First-principles data

Calculations on an isolated sheet of rhombohedral MoSeTe [R3m, #160] (4 layers) with r2SCAN+D3(BJ) (remark: doubtful) yield a work function of 5.6 eV.

Calculations on trigonal GaAlNAs [P3m1, #156] with PBE yield a density of states within about 0.2 eV of the Fermi level of 0.141 states/eV per atom.

When the (111) surface of SrF2 (Fm-3m) is measured, the surface energy is 0.356 J/m² (single crystal, (111) face, cleavage). Calculations on cubic strontium fluoride(111) surface [Fm-3m, #225] (13.5 Å film) with PET-OMat-S (machine-learned potential) yield a surface energy of 0.4 J/m².

With PBE, we obtain for a sheet of Nb3SnS8 a work function of 5.5 eV.

With LDA, we obtain for a sheet of NbOBrI [C2] (1 layer) an ionization potential of 5.5 eV.

With PBE, we obtain for monoclinic Ba3Zn2As4(010) surface [C2/m, #12] (4.5 Å film) a surface energy of 0.6 J/m².

With PW91, we obtain for Ga-site Si (Si_Ga) in rhombohedral ordered Ga0.5Al1.5O3 [R3, #146] (1 in 4) (remark: doubtful: it includes the strain energy of another functional's geometry) a substitution energy of 1.5 eV.

Measurements on ZrO2 (phase not stated) find an electron affinity of 2.4 eV. Calculations on rutile-type zirconia(001) surface (4.8 Å film) with PBEsol yield an electron affinity of 2.1 eV.

Calculations on hexagonal Cs2ScAsSe [P-6m2, #187] with PBEsol yield a volume of 39 Å³ per atom.

Calculations on neutral Nb on the Ti site (Nb_Ti) in rhombohedral TiNbCN [R3m, #160] (28-atom cell, from the pure elements) with PBE (remark: doubtful: it includes the strain energy of another functional's geometry) yield a defect formation energy of 1.0 eV.

With r2SCAN+rVV10, we obtain for a neutral missing Ti atom (v_Ti) in tetragonal ordered Ti0.5Zr0.5N [P4/mmm, #123] (32-atom cell, from the pure elements) a defect formation energy of 2.7 eV.

Calculations on a neutral Se-on-Mo antisite (site 2 of 4) in Mo4S7Se [P3m1] (48-atom cell) with PBE+D3(BJ) yield a theoretical widest gap near the Fermi level of 0.451 eV and a theoretical gap between filled and empty levels of 0.000 eV.

With HSE06, we obtain for α2-trititanium aluminide(0001) surface (9.2 Å film) a work function of 4.3 eV.

Calculations on CoNiF4 [Cmmm] with PBE yield a largest spin moment on one atom of 2.571 μB.

With PBEsol, we obtain for Al-site Sn (Sn_Al) (site 1 of 3) in orthorhombic NbWAl6 [Cmmm, #65] (1 in 24) a substitution energy of 1.6 eV.

With r2SCAN, we obtain for a neutral missing As atom (v_As) in rhombohedral B2AsSb [R3m, #160] (28-atom cell) a net spin moment of the cell of 1 μB and a largest spin moment on one atom of 0.237 μB.

With r2SCAN, we obtain for a neutral Bi-on-Sb antisite in BiSbN2F2 [C2/c] (24-atom cell, from the pure elements) (remark: doubtful: it includes the strain energy of another functional's geometry) a defect formation energy of 2.0 eV.

Calculations on the (001) surface of AlPO4 [P21] (13.5 Å film) with HSE06@PBE yield an electron affinity of 2.8 eV.

With PBEsol, we obtain for monoclinic CaAgZn [C2/m, #12] a volume of 21 Å³ per atom.

Measurements on PdSn (Pnma) find a volume of 18.74 Å³/atom (diffraction). Calculations on MnP-type PdSn with r2SCAN yield a volume of 20 Å³ per atom.

Calculations on monoclinic WRuIr2O8 [P2/m, #10] with PET-OMat-S (machine-learned potential) yield a volume of 11 Å³ per atom.

With r2SCAN, we obtain for the (11-20) surface of TaCo2Cu [P3m1] (5.3 Å film) (remark: doubtful: it includes the strain energy of another functional's geometry) a surface energy of 1.7 J/m².

Calculations on an isolated sheet of rhombohedral LaZrBr2 [R3m, #160] (3 layers) with PBE+D3(BJ) yield a cleavage energy of 0.3 J/m².

Calculations on a neutral Sb-on-Ge antisite in a sheet of Ge2Sb2Se5 (36-atom cell, from the pure elements) with rev-vdW-DF2 yield a defect formation energy of 0.7 eV.

With HSE06@PBE, we obtain for a sheet of Ge2SSe [P21/m] (1 layer) an electron affinity of 3.1 eV.

Measurements on Ti (phase not stated) find a mean surface energy of 1.7 J/m² (high temperature, printed temperature unit doubtful). Calculations on a (10-10)-oriented surface of hexagonal Ti (titanium) [P6/mmm, #191] (5.1 Å film) with r2SCAN yield a surface energy of 2.4 J/m².

Calculations on the (100) surface of GeSc2Se2Te2 [Imm2] (8.3 Å film) with HSE06 yield a theoretical band gap of 0.9 eV.

With LDA, we obtain for a (100) thin film of Al2Cu (about 13 Å thick, with Ni for the outermost Cu) (remark: doubtful) a density of states within about 0.2 eV of the Fermi level of 0.423 states/eV per atom.

When Ru (P63/mmc) is measured, the bulk modulus is 320.8 GPa (300 K). Calculations on face-centered cubic ruthenium with PBEsol yield a bulk modulus of 344 GPa.

When NaI (Fm-3m) is measured, the formation enthalpy is -288 kJ/mol, or -1.49 eV/atom (298 K). With PBE+D3(BJ), we obtain for NaI [Fm-3m] (remark: doubtful: it includes the strain energy of another functional's geometry) an energy of formation of -1.6 eV per atom.

Experimentally, bulk GeSe2 (P21/c) has a band gap of 2.5 eV (crystalline). Calculations on the (110) surface of cristobalite-like GeSe2 [I-42d] (6.1 Å film) with PBE yield a theoretical smallest direct gap of 1.554 eV.

Measurements on ZnSnO3 (phase not stated) find a band gap of 3.5 eV (1e+20 carriers per cm³). With PBEsol, we obtain for monoclinic ZnSnO3 (zinc metastannate) [C2/m, #12] a theoretical band gap of 1.2 eV.